IrSn2 (Fm-3m): calculated and measured properties

### Superconducting temperature
| source | value | notes |
|---|---|---|
| PBEsol + SOC, by Allen and Dynes formula | 0.7 K | calculated |
| r2SCAN, by McMillan's formula | 0.75 K | calculated |
| PBEsol + SOC | 0.59 K | calculated |
| PBEsol + SOC, by McMillan's formula | 0.69 K | calculated |
| r2SCAN meta-GGA | 0.64 K | calculated |
| r2SCAN, by Allen and Dynes formula | 0.76 K | calculated |
| experiment | 0.78 K | - |

### Band gap
| source | value | notes |
|---|---|---|
| MS2 | 0.00 eV | calculated |
| LDA (VWN) | 0.00 eV | calculated |
| GW (G0W0 from PBEsol) | 0.00 eV | calculated |
| HSEsol | 0.00 eV | calculated |
| vdW-DF-C09 | 0.00 eV | calculated |
| DFT (PBE) | 0.00 eV | calculated |
| WC | 0.00 eV | calculated |
| DFT (PBEsol) | 0.00 eV | calculated |
| r2SCAN meta-GGA | 0.00 eV | calculated |
| HSE06 hybrid DFT | 0.00 eV | calculated |
| HSE12 | 0.00 eV | calculated |
| HSE12s | 0.00 eV | calculated |
| revPBE | 0.00 eV | calculated |
| DFT-LDA | 0.00 eV | calculated |
| experiment | 0 eV | a metal, no gap |

### Volume
| source | value | notes |
|---|---|---|
| B3LYP | 22.33 Å³/atom | calculated |
| r2SCANh | 21.23 Å³/atom | calculated |
| vdW-DF3-opt2 | 21.8 Å³/atom | calculated |
| HSE12 | 21.1 Å³/atom | calculated |
| HSE06+D3 | 20.47 Å³/atom | calculated |
| PBE+D3 | 21.5 Å³/atom | calculated |
| PET-OMat (a learned potential that was trained on PBE), at its own relaxed structure and not DFT's | 22.17 Å³/atom | calculated |
| DFT (PBEsol) | 21.3 Å³/atom | calculated |
| OFR2 | 21.28 Å³/atom | calculated |
| vdW-DF3-opt1 | 21.53 Å³/atom | calculated |
| rev-vdW-DF2 | 21.87 Å³/atom | calculated |
| TM | 21.21 Å³/atom | calculated |
| DFT (PBE) | 22.2 Å³/atom | calculated |
| DFT-LDA | 20.97 Å³/atom | calculated |
| experiment | 21.22 Å³/atom | diffraction |

### Lattice constant a
| source | value | notes |
|---|---|---|
| PBE0 | 6.341 Å | calculated |
| LAK | 6.447 Å | calculated |
| SCAN | 6.318 Å | calculated |
| vdW-DF3-opt2 | 6.395 Å | calculated |
| DFT (PBE) | 6.434 Å | calculated |
| r2SCAN meta-GGA | 6.368 Å | calculated |
| HSE06 hybrid DFT | 6.326 Å | calculated |
| AM05 | 6.336 Å | calculated |
| vdW-DF2 | 6.67 Å | calculated |
| DFT (PBEsol) | 6.346 Å | calculated |
| B3LYP | 6.447 Å | calculated |
| DFT-LDA | 6.303 Å | calculated |
| optB88-vdW | 6.442 Å | calculated |
| r2SCAN+D3 | 6.339 Å | calculated |
| experiment | 6.338 Å | fluorite type |